Calculated properties

Calculations on Mg2 O6 Si1 Sn1 (R3, no. 146) with PBE+U yield a m_h* (harmonic average over directions) of 2.124 mₑ.
With r²SCAN+rVV10, we obtain for Hf1 O6 Sr2 Ti1 (Pmm2, no. 25) (+3% biaxial strain parallel to (010), zero out-of-plane strain) (remark: doubtful) an electron effective mass m* of 1.74 mₑ.
With DFT-PBEsol, we obtain for Al1 Ga2 Sb3 (P3m1, no. 156) a G_VRH of 30.37 GPa, an E_Hill of 76.39 GPa, a C11 of 98.39 GPa, a C12 of 32.80 GPa and a C13 of 26.60 GPa.
With optB88-vdW, we obtain for an ultrathin sheet of S3 Sb2 an electron effective mass m* of 0.21 mₑ.
With HSE06@PBE, we obtain for Al1 As4 Ga2 In1 (Pm, no. 6) (+0.8% [010] uniaxial strain) a theoretical minimum direct energy gap of 1.256 eV.
Calculations on Hf1 O4 Zr1 (Cmmm, no. 65) (+1.5% biaxial strain parallel to (001), zero out-of-plane strain) with GLLB-SC (remark: doubtful) yield an electron effective mass m* of 1.03 mₑ.
With DFT-PBE, we obtain for MgBa2TeO6 (Fm-3m) (on the lattice of MgPb2TeO6) a mean nearest-neighbour distance of 2.142 Å and an average distance from the Ba site to its 12 nearest neighbors of 2.855 Å.
Calculations on ThCoSn4 (Cmcm) with DFT-PBEsol (remark: doubtful: it relaxed to a cell whose proportions differ from the given one's by over 8%) yield a cell volume per atom of 22.5 Å³ per atom.
Calculations on O8 Sc1 Ta2 Y1 (C2, no. 5) with SevenNet-l3i5+D3(BJ) (machine-learned potential) yield a cell volume per atom of 11.7 Å³ per atom.
With DFT-PBE, we obtain for Ba3 La1 Pb2 (Immm, no. 71) a lowest zone-centre optic mode frequency (negative when imaginary) of 30.79 cm-1.
Calculations on ε-CoSi (under biaxial strain of +2.4% in the (111) plane) with GFN1-xTB (tight binding) (remark: without LO-TO splitting) yield a highest phonon wavenumber at q = 0 (without LO–TO splitting) of 401 cm-1. As measured, unstrained CoSi (B20 cubic, P213) has a highest zone-centre phonon of 423.4 cm⁻¹ (single crystal, 40 K, inelastic neutron scattering).
Calculations on S4 Ti1 Zr1 (P-3m1, no. 164) with MACE-MPA-0+D3(BJ) (machine-learned potential) (remark: without LO-TO splitting) yield a highest phonon wavenumber at q = 0 (without LO–TO splitting) of 344 cm-1.
With RPBE, we obtain for As1 Bi1 Hf3 P1 Ru3 (P-6, no. 174) an electronic DOS in a window of about ±0.2 eV centered on the Fermi energy of 0.447 states/eV per atom.
Calculations on O4 Ta1 V1 (Cmc21, no. 36) (pressurized to 10 GPa) with SevenNet-0 (machine-learned potential) yield a cell volume per atom of 11.5 Å³ per atom.
With rSCAN, we obtain for Nb1 O4 Ru1 (Cmmm, no. 65) an electronic DOS in a window of about ±0.2 eV centered on the Fermi energy of 0.539 states/eV per atom, a near-E_F spin polarization of -67.14 % and a largest single-site spin moment (m_max) of 0.856 Bohr magnetons.
Calculations on Sc5AlN6 (P31m) (on the lattice of Ga5AlN6) with DFT-PBE yield a m_h* (harmonic average over directions) of 1.932 mₑ.
With PBE+D3(BJ), we obtain for As1 Hg6 P1 (P-6m2, no. 187) (at the lattice parameters of Hg6PSb) a mean nearest-neighbour distance of 3.033 Å and an average distance from the As site to its 6 nearest neighbors of 3.061 Å.
With DFT-PBE, we obtain for Mn2 N1 Ni2 (Cmmm, no. 65) (pressurized to 6 GPa) an electronic DOS in a window of about ±0.2 eV centered on the Fermi energy of 0.727 states/eV per atom, a near-E_F spin polarization of -26.96 % and a largest single-site spin moment (m_max) of 2.683 Bohr magnetons.
With DFT-PBEsol, we obtain for Hg2 O4 W1 (C2/c, no. 15) (remark: doubtful: it includes the strain energy of another functional's geometry) an E_f of -1.41 eV atom⁻¹. When Hg2 O4 W1 (phase not stated) is measured, the formation enthalpy is -958 kJ/mol, or -1.42 eV/atom (298 K).
Calculations on Co2 In1 Sn1 (P21, no. 4) (pressurized to 4 GPa) with DFT-PBE yield a lattice parameter a of 4.982 Å, a b lattice parameter of 4.979 Å, a unit-cell parameter c of 4.993 Å, a density of 9.427 g/cc, a mean nearest-neighbour distance of 2.576 Å and an average distance from the Sn site to its 13 nearest neighbors of 2.865 Å.
With DFT-PBEsol, we obtain for Al1 As2 In5 P4 (Cm, no. 8) a cell volume per atom of 25.4 Å³ per atom.
With DFT-r2SCAN, we obtain for 2H-SiC (remark: doubtful: it includes the strain energy of another functional's geometry) a ΔE relative to Imm2 of -692.6 meV/atom.
With HSE03, we obtain for Ca2SbTaO6 (I4/m) (at 6 GPa) a theoretical band gap of 2.24 eV.
With DFT (LDA), we obtain for Se1 Y1 (Fm-3m, no. 225) (at the lattice parameters of YS) an electronic DOS in a window of about ±0.2 eV centered on the Fermi energy of 0.388 states/eV per atom, a ⟨v_F⟩ of 10.39 10⁵ m/s, a G_VRH of 55.97 GPa, an E_Hill of 150.3 GPa, a C11 of 407.2 GPa and a C12 of 35.45 GPa.
With DFT (LDA), we obtain for Hf3 N4 Zr1 (Cmmm, no. 65) (pressurized to 6 GPa) an electronic DOS in a window of about ±0.2 eV centered on the Fermi energy of 0.318 states/eV per atom.
Calculations on Ge1 In2 O6 Zn1 (I4/m, no. 87) with r²SCAN+rVV10 yield a theoretical minimum direct energy gap of 0.548 eV.
With DFT-PBE, we obtain for Cl3 Y2 (C2/m, no. 12) (under biaxial strain of +1.2% in the (001) plane) a cell volume per atom of 27.6 Å³ per atom.
Calculations on CrTaN2 (P4/mmm) (spins alternating (100) planes) with DFT-PBE yield a total magnetic moment per atom of 0.00 μB per atom.
With PET-MAD-S 1.6 (machine-learned potential), we obtain for C3 Ge2 Pb5 (P3m1, no. 156) a lowest zone-centre optic mode frequency (negative when imaginary) of 13.90 cm-1.
Calculations on SC16 CuBr (pressurized to 6 GPa) with GFN1-xTB (tight binding) (remark: without LO-TO splitting) yield a highest phonon wavenumber at q = 0 (without LO–TO splitting) of 234 cm-1. In the lab, CuBr (F-43m) at ambient pressure shows a highest zone-centre phonon of 138 cm⁻¹ (single crystal, 80 K, Raman).
Calculations on Al1 B2 P6 Sb3 (P31m, no. 157) with PET-MAD-S 1.6 (machine-learned potential) yield an E_f of 0.04 eV atom⁻¹.
Calculations on Mo2 Si4 Ti1 Zr1 (Pmm2, no. 25) (-1% [001] uniaxial strain) with DFT-PBE yield an electronic DOS in a window of about ±0.2 eV centered on the Fermi energy of 0.549 states/eV per atom, an energy relative to the unstrained structure of 0.745 meV/atom and an axial stress under uniaxial loading (tensile positive) of -1.308 GPa.